Computed values

potassium hexabromoplatinate (K₂PtBr₆) (space group #12); r²SCAN+rVV10; average Bader volume of K: 21.9 Å3; average Bader volume of Pt: 16.0 Å3; average Bader volume of Br: 34.4 Å3
BaMgSnAs₂ (space group #36); r²SCAN+rVV10; theoretical VBM–CBM gap: 0.9 eV
Am2MoN4 (space group Fddd); r²SCAN; density of states at the Fermi level: 0.53 per eV per atom
CeIr2Si2 (space group I4/mmm); r²SCAN; N_5d(E_F) of Ce in states/(eV·Ce atom): 0.55; N_4f(E_F) of Ce in states/(eV·Ce atom): 1.27; N_5d(E_F) of Ir in states/(eV·Ir atom): 0.26; N_3p(E_F) of Si in states/(eV·Si atom): 0.17
Cr₃Ni₁₂Cu (space group #123); r²SCAN; Cr 3d electron count per atom (filled states): 5.1; barycentre of the filled part of the Cr 3d band referenced to the Fermi energy: -2.49 eV; Ni 3d electron count per atom (filled states): 8.8; barycentre of the filled part of the Ni 3d band referenced to the Fermi energy: -2.13 eV; Cu 3d electron count per atom (filled states): 9.7; barycentre of the filled part of the Cu 3d band referenced to the Fermi energy: -2.91 eV
Ba(O₂)₅ (space group #123); r²SCAN+rVV10; effective mass of electrons in the (001) plane: 4.1 m0
LiCm(CO₃)₂ (space group #15); r²SCAN; DOS effective mass m_d* of the conduction band: 6.8 m0; N_c at 300 K: 4.4e+20 per cm³; energy of the next same-spin conduction band above the lowest conduction band: 0.00 eV; spin splitting between the conduction band edges: 1.09 eV; effective mass of a hole (m*_h): 3.1 m0; hole density-of-states effective mass: 2.2 m0
C₃H₈O₆P₂Zn (space group #14); r²SCAN+rVV10; volume per atom: 9 Å3/atom [experiment: volume 9.81 Å³/atom (100 K, diffraction)]